Calculated properties

CuAu-ordered InCuTe₂ in P4̄m2, tetragonal
functional: hybrid DFT (HSE06)
calculated energy gap: 0.82 eV
measured: InCuTe2 (I-42d): band gap = 1.06 eV